Simulation summary

r²SCAN run on HfV2Ga4 [I4/mmm] finished: pressure derivative of the highest mode frequency = 4.1 cm-1/GPa, Grüneisen parameter of the highest-frequency mode = 1.71, minimum mode Grüneisen parameter γ_min (ω ≥ 50 cm-1) = 1.3, bulk modulus B = 128 GPa
r²SCAN run on stannite Cu2HgSnSe4 finished: pressure derivative of the highest mode frequency = 5.5 cm-1/GPa, Grüneisen parameter of the highest-frequency mode = 1.45, minimum mode Grüneisen parameter γ_min (ω ≥ 50 cm-1) = -0.6, bulk modulus B = 60 GPa
r²SCAN run on Rb(HF)(H2PO4) [Pna21] finished: pressure derivative of the highest mode frequency = -35.4 cm-1/GPa, Grüneisen parameter of the highest-frequency mode = -0.31, minimum mode Grüneisen parameter γ_min (ω ≥ 50 cm-1) = -0.61, bulk modulus B = 25 GPa
r²SCAN run on cristobalite-type boron phosphate [I-4] finished: pressure derivative of the highest mode frequency = -1.4 cm-1/GPa, Grüneisen parameter of the highest-frequency mode = -0.08, minimum mode Grüneisen parameter γ_min (ω ≥ 50 cm-1) = -0.08, bulk modulus B = 60 GPa; vs measured: bulk modulus = 56 GPa (powder, high-pressure X-ray diffraction)
r²SCAN run on TiRuSi [Pnma] finished: pressure derivative of the highest mode frequency = 3.4 cm-1/GPa, Grüneisen parameter of the highest-frequency mode = 1.52, minimum mode Grüneisen parameter γ_min (ω ≥ 50 cm-1) = -1.4, bulk modulus B = 196 GPa
r²SCAN run on tetragonal double perovskite barium holmium tantalate finished: pressure derivative of the highest mode frequency = 6.2 cm-1/GPa, Grüneisen parameter of the highest-frequency mode = 1.14, minimum mode Grüneisen parameter γ_min (ω ≥ 50 cm-1) = 0.4, bulk modulus B = 150 GPa
r2SCAN+U run on LiNiO2 (lithium nickel oxide) [C2/m] finished: pressure derivative of the highest mode frequency = 2.6 cm-1/GPa, Grüneisen parameter of the highest-frequency mode = 0.56, minimum mode Grüneisen parameter γ_min (ω ≥ 50 cm-1) = 0.56, bulk modulus B = 132 GPa
r2SCAN+U run on Ca5FeSi6O18 [P-1] finished: pressure derivative of the highest mode frequency = 7.6 cm-1/GPa, Grüneisen parameter of the highest-frequency mode = 0.72, minimum mode Grüneisen parameter γ_min (ω ≥ 50 cm-1) = -2.2, bulk modulus B = 104 GPa
r²SCAN run on ZnCr2Se4 [Fd-3m] finished: pressure derivative of the highest mode frequency = 5.2 cm-1/GPa, Grüneisen parameter of the highest-frequency mode = 1.37, minimum mode Grüneisen parameter γ_min (ω ≥ 50 cm-1) = -0.1, bulk modulus B = 78 GPa; vs measured: bulk modulus = 74.2 GPa (powder, 300 K, synchrotron XRD in diamond anvil cell)
r2SCAN+rVV10 run on AgPb4O4Cl [P4/n] finished: pressure derivative of the highest mode frequency = 5.2 cm-1/GPa, Grüneisen parameter of the highest-frequency mode = 0.22, minimum mode Grüneisen parameter γ_min (ω ≥ 50 cm-1) = -0.2, bulk modulus B = 24 GPa
r2SCAN+U run on CaTi2O4 [Cmcm] finished: pressure derivative of the highest mode frequency = 4.8 cm-1/GPa, Grüneisen parameter of the highest-frequency mode = 1.18, minimum mode Grüneisen parameter γ_min (ω ≥ 50 cm-1) = 0.74, bulk modulus B = 176 GPa
r²SCAN run on Ag2CdGeS4 [I-42m] finished: pressure derivative of the highest mode frequency = 7.8 cm-1/GPa, Grüneisen parameter of the highest-frequency mode = 1.30, minimum mode Grüneisen parameter γ_min (ω ≥ 50 cm-1) = 0.0, bulk modulus B = 62 GPa
r²SCAN run on Be2GeSiP4 [I-4] finished: pressure derivative of the highest mode frequency = 10.3 cm-1/GPa, Grüneisen parameter of the highest-frequency mode = 1.63, minimum mode Grüneisen parameter γ_min (ω ≥ 50 cm-1) = -0.5, bulk modulus B = 95 GPa
r²SCAN run on Pd2Si [P-62m] finished: pressure derivative of the highest mode frequency = 4.5 cm-1/GPa, Grüneisen parameter of the highest-frequency mode = 2.37, minimum mode Grüneisen parameter γ_min (ω ≥ 50 cm-1) = 1.7, bulk modulus B = 189 GPa
r²SCAN run on FeRh2Se4 [C2/m] finished: pressure derivative of the highest mode frequency = 2.6 cm-1/GPa, Grüneisen parameter of the highest-frequency mode = 0.83, minimum mode Grüneisen parameter γ_min (ω ≥ 50 cm-1) = -0.3, bulk modulus B = 76 GPa
r²SCAN run on Ba3GeO5 [I4/mcm] finished: pressure derivative of the highest mode frequency = 4.8 cm-1/GPa, Grüneisen parameter of the highest-frequency mode = 0.49, minimum mode Grüneisen parameter γ_min (ω ≥ 50 cm-1) = 0.19, bulk modulus B = 77 GPa
r²SCAN run on Ba3Si4 [P42/mnm] finished: pressure derivative of the highest mode frequency = 4.8 cm-1/GPa, Grüneisen parameter of the highest-frequency mode = 0.39, minimum mode Grüneisen parameter γ_min (ω ≥ 50 cm-1) = -0.1, bulk modulus B = 36 GPa
r²SCAN run on MnPd4 [I4/m] finished: pressure derivative of the highest mode frequency = 3.0 cm-1/GPa, Grüneisen parameter of the highest-frequency mode = 2.52, minimum mode Grüneisen parameter γ_min (ω ≥ 50 cm-1) = 2.2, bulk modulus B = 165 GPa
r²SCAN run on ScFe6Sn6 [P6/mmm] finished: pressure derivative of the highest mode frequency = 4.4 cm-1/GPa, Grüneisen parameter of the highest-frequency mode = 1.83, minimum mode Grüneisen parameter γ_min (ω ≥ 50 cm-1) = 1.13, bulk modulus B = 106 GPa
r2SCAN+rVV10 run on Sn3Se2S2 [C2/m] finished: pressure derivative of the highest mode frequency = 9.0 cm-1/GPa, Grüneisen parameter of the highest-frequency mode = 0.66, minimum mode Grüneisen parameter γ_min (ω ≥ 50 cm-1) = -0.3, bulk modulus B = 21 GPa
r2SCAN+rVV10 run on BiOS [I4/mmm] finished: pressure derivative of the highest mode frequency = 6.1 cm-1/GPa, Grüneisen parameter of the highest-frequency mode = 0.97, minimum mode Grüneisen parameter γ_min (ω ≥ 50 cm-1) = 0.7, bulk modulus B = 82 GPa
r²SCAN run on orthorhombic dicalcium silicide [Pnma] finished: pressure derivative of the highest mode frequency = 8.1 cm-1/GPa, Grüneisen parameter of the highest-frequency mode = 1.14, minimum mode Grüneisen parameter γ_min (ω ≥ 50 cm-1) = -0.1, bulk modulus B = 38 GPa
r²SCAN run on NaZnMoO4(OH) [Pnma] finished: pressure derivative of the highest mode frequency = -9.8 cm-1/GPa, Grüneisen parameter of the highest-frequency mode = -0.17, minimum mode Grüneisen parameter γ_min (ω ≥ 50 cm-1) = -1.1, bulk modulus B = 62 GPa
r²SCAN run on BaAg [Pnma] finished: pressure derivative of the highest mode frequency = 6.8 cm-1/GPa, Grüneisen parameter of the highest-frequency mode = 1.70, minimum mode Grüneisen parameter γ_min (ω ≥ 50 cm-1) = 0.5, bulk modulus B = 23 GPa